Computed values

the (0 1 0) Ta3Ti surface in Cmmm (d_slab = 9.3 Å) was studied in EAM (force field), where its surface energy σ equals 1.81 J/m^2.

Within MACE-MPA-0 (machine-learned potential), a niobium-for-titanium substitution (Nb_Ti) in Hf2TiSe6 in P-3m1 (1-in-4 replacement) (remark: doubtful: it includes the strain energy of another functional's geometry) is found to have a substitution energy of 0.94 eV.

An arsenic-for-tellurium substitution (As_Te) (site 3 of 3) in Mg4STe3 in P3m1 (1-in-12 replacement) was studied in PBEsol (remark: doubtful: the moment doesn't fit the electron count, so bands are partly filled on this k-mesh), where its total spin magnetic moment of the cell equals 0.780 Bohr magnetons and its highest spin moment of any atom equals 0.186 Bohr magnetons.

Within PBE, Na3SbO4 in P2/c is found to have a highest zone-center phonon frequency of the computed cell of 627.9 1/cm.

The (110) surface of CsCl-type LiHg in Pm-3m (11.5 Å film) was studied in WC, where its average DOS within approximately ±0.2 eV of the Fermi level equals 0.387 states/eV per atom.

Sb substituting for Te in PtTe in R-3m (1 in 14) was studied in LDA (remark: doubtful: it includes the strain energy of another functional's geometry), where its substitution energy equals 0.12 eV.

HfVO4 in Cmmm was studied in AM05 (remark: doubtful), where its average DOS within approximately ±0.4 eV of the Fermi level equals 0.456 states/eV per atom and its degree of spin polarisation around EF equals 97.96 %.

Within PBE, the (10-10) wurtzite AlP surface (d_slab = 6.7 Å) is found to have an EA of 3.91 eV.

CoNiAl2 in Cmcm was studied in PBE, where its E_form equals -0.61 eV per atom.

the (1 1 0) TiTaSi4 surface in F222 (d_slab = 4.1 Å) was studied in PBEsol, where its E_vac − EF equals 4.18 eV.

Within PBE, the (0 0 1) ZrS2 surface in P2_1/c (d_slab = 12.4 Å) is found to have an IP of 5.31 eV. In the lab, ZrS2 (P-3m1) shows an ionisation energy of 6.9 eV (single crystal, (001) face, photoemission threshold).

Within r²SCAN, the (1 0 0) In3GaTe2Se2 surface in C2 (d_slab = 8.2 Å) is found to have a surface energy σ of 0.10 J/m^2.